compound & space group & case & theory & remark & result & measured \\
\hline
Y$_2$PaC$_2$H$_3$ & R-3m, no. 166 & - & r²SCAN & - & density 7.25 g/cc; ΔE vs. competing phases -12 meV/atom; cohesive energy (E$_{coh}$) 5.30 eV per atom & - \\
LiSrSb (lithium strontium antimonide) & Pnma, no. 62 & - & DD-r2SCANH with spin-orbit coupling & - & calculated bandgap energy 1.3 eV & - \\
intermetallic SrMgTl$_2$ & Fm-3m, no. 225 & - & r²SCAN & - & net magnetization 0.0 μB per atom & - \\
SmCuZnAs$_2$ (samarium copper zinc arsenide) & P3m1, no. 156 & - & HSE06 & 4f levels left out & calculated smallest valence-to-conduction band separation at the same k-point 1.02 eV & - \\
Y2O3 & R-3c & - & evGW0 from r2SCAN & - & E$_g$^dir (evGW₀) 6.89 eV & Y2O3 (Ia-3): band gap 5.6 eV (approximate) \\
SrPbS$_2$ (strontium lead sulfide) & P4/mmm, no. 123 & - & HSE06 & - & calculated bandgap energy 1.4 eV & - \\
HfTeSe & P3m1, no. 156 & temperature: 300 & Boltzmann equation in PET-OMAD (on a structure that the potential relaxed and DFT didn't) & - & orientationally averaged κ$_{ph}$ at T = 300 K from the BTE with MLIP force constants 4.90 W m-1 K-1; κ$_L$ along the highest-κ$_L$ direction (BTE, MLIP, 300 K) 7.00 W m-1 K-1; MLIP-BTE phonon thermal conductivity at 300 K, minimised over all directions 0.70 W m-1 K-1; κ$_L$ anisotropy (max/min) at 300 K from the phonon BTE with an ML potential 9.46; κ$_L$,avg (300 K, isotopically pure, BTE, MLIP) 5.00 W m-1 K-1; average phonon linewidth-to-frequency ratio at 300 K from the Boltzmann transport equation with a machine-learned interatomic potential 1.5 % & - \\
RbBaNiH$_6$ (rubidium barium nickel hydride) & F-43m, no. 216 & - & r²SCAN & - & r2SCAN plasma frequency 2.38 eV; electrical resistivity of a square nanowire 8 nm wide at 300 K (r2SCAN) 61.7 μΩ cm; phonon-limited resistivity at 77 K from the Ziman formula (r2SCAN) 4.66 μΩ cm; r2SCAN phonon-limited TCR at 300 K 0.507 % per K; Drude relaxation time at 300 K (r2SCAN) 33.0 fs; resistivity ratio of the least conductive to the most conductive direction at the r2SCAN level 1 & - \\
Hf$_3$InN (hafnium indium nitride) & Cmcm, no. 63 & - & r2SCAN+rVV10 & - & hyperbolic bandwidth 0.00 eV; chroma C* 4; color coordinate L* 76; CIELAB a* -1; b* value 4; minimum plasma energy over polarizations 2.33 eV & - \\
NbSe2I2 & C2/m & - & r2SCAN+rVV10 & - & net magnetization 0.0 μB per atom & - \\
LiLaPbSi & Cmcm & - & r²SCAN & - & heat of formation -0.6 eV per atom & - \\
Hg$_3$OCl & P-1, no. 2 & - & r2SCAN+rVV10 & - & volume 23 Å³ per atom & Hg3OCl (C2/c): volume 22.50 Å³/atom (diffraction) \\
KLiI2 & P63/mmc & - & HSE06 & - & calculated bandgap energy 4.8 eV & - \\
LiGe (lithium germanide) & P2/m, no. 10 & - & r²SCAN & - & net magnetization 0.0 μB per atom & - \\
Li2RhP2 & P4/mbm & - & r²SCAN & - & volume 14 Å³ per atom & - \\
YNiZn & P-62m & - & r²SCAN & - & hyperbolic bandwidth 0.00 eV; chroma C* 2; color coordinate L* 79; CIELAB a* 1; b* value -2; minimum plasma energy over polarizations 3.20 eV & - \\